Task: estimate the HSE06+D3(BJ) result for aluminum sulfide (Al2S3) (No. 12) (-2% (001) biaxial strain).
Answer: theoretical band gap 3.3 eV
In experiments on unstrained Al2S3 (wurtzite), the band gap is 4.1 eV (298 K).

Q: What does hybrid DFT (HSE06) give for CdZn3S3Te (Cm) (-1.5% uniaxial strain along [100])?
A: The theoretical min. direct gap is 1.278 eV, the elastic strain energy is 1.177 meV/atom and the tension-positive uniaxial stress is -1.060 GPa.

Task: estimate the DFT (r2SCAN) result for Na2ScBiS4 (No. 10).
Answer: static dielectric constant 22

Q: What does TM give for D022 vanadium trialuminide (-0.8% uniaxial strain parallel to [100])?
A: The DOS near E_F (about ±0.2 eV) is 0.233 states/eV per atom, the Fermi velocity averaged over the Fermi surface is 2.013 10⁵ m/s, the elastic strain energy is 0.882 meV/atom and the tension-positive uniaxial stress is -1.590 GPa.

Q: What does WC give for LaPdSi (No. 109)?
A: The DOS near E_F (about ±0.2 eV) is 0.618 states/eV per atom.

Task: estimate the rSCAN result for GaAlSe3 (No. 161) (remark: doubtful: it includes the strain energy of another functional's geometry).
Answer: E_f -0.7 eV/atom

Task: estimate the hybrid DFT (HSE06) result for ZrNiAuAl (No. 164).
Answer: E_f -0.6 eV/atom

Task: estimate the hybrid DFT (HSE06) result for Ta2NbSi2C5 (No. 156).
Answer: volume per atom 12 Å³ per atom

Task: estimate the DFT (r2SCAN) result for In2Ga2N3As (No. 25) (+2.4% (010) biaxial strain).
Answer: frequency of the lowest Γ-point optical mode (negative values denote imaginary frequencies) 65.12 1/cm

Task: estimate the r²SCAN+D3(BJ)-ATM result for InGaAs2 (R3m) (on the lattice of InGaP2).
Answer: theoretical band gap 0.8 eV
In experiments on unstrained Ga0.5In0.5As (alloy, F-43m), the band gap is 0.75 eV.

Q: What does SCAN+rVV10 give for Cs2RbGaF6 (No. 148) (remark: doubtful)?
A: The E_f is -3.1 eV/atom.

Q: What does MS1 give for wurtzite H4NF?
A: The volume per atom is 10 Å³ per atom.
Experiment gives H4NF (P63mc) a volume of 10.17 Å³/atom (diffraction).